{"compound": "ScGaGe", "space_group": "Cmcm", "method": "GGA-PBEsol", "elastic-constant Debye temperature TD [K]": 335.8}
{"compound": "Ca6SnSiO2", "space_group": "P4/mmm", "method": "SOGGA11", "elastic-constant Debye temperature TD [K]": 424.8}
{"compound": "CrRh2", "space_group": "Pnma", "method": "r²SCAN", "elastic-constant Debye temperature TD [K]": 501.5}
{"compound": "LuAuAg", "space_group": "I4mm", "method": "HSE06", "elastic-constant Debye temperature TD [K]": 220.6}
{"compound": "TaPd", "space_group": "P4/mmm", "method": "GGA-PBEsol", "elastic-constant Debye temperature TD [K]": 317.9}
{"compound": "ReNi5Al", "space_group": "P4/mmm", "method": "GGA-PBEsol", "elastic-constant Debye temperature TD [K]": 370.7}
{"compound": "Pt3Cu3Ga2", "space_group": "Pmmm", "method": "r²SCAN", "elastic-constant Debye temperature TD [K]": 312.3}
{"compound": "Heusler Co2MnGa", "space_group": "Fm-3m", "method": "r²SCAN", "elastic-constant Debye temperature TD [K]": 497.0, "experimental value": "Debye temperature 360 K (L21 full Heusler, single crystal, calorimetric, specific heat)"}
{"compound": "YScTl2S4", "space_group": "P2/m", "method": "HSE06", "elastic-constant Debye temperature TD [K]": 259.6}
{"compound": "β-mercuric sulfide", "space_group": "F-43m", "method": "vdW-DF3-opt1", "elastic-constant Debye temperature TD [K]": 151.8, "experimental value": "HgS (phase not stated): Debye temperature 152 K (calorimetric, extrapolated to 0 K)"}
{"compound": "InAl4N2As3", "space_group": "I-4m2", "method": "LDA", "elastic-constant Debye temperature TD [K]": 365.8}
{"compound": "Mg2SnCdSe4", "space_group": "C2/m", "method": "r²SCAN", "elastic-constant Debye temperature TD [K]": 295.4}